revTPSS gives joegoldsteinite (Cr2MnS4) a volume of 18 Å³ per atom. Experiment gives it a volume of 18.45 Å³/atom (diffraction).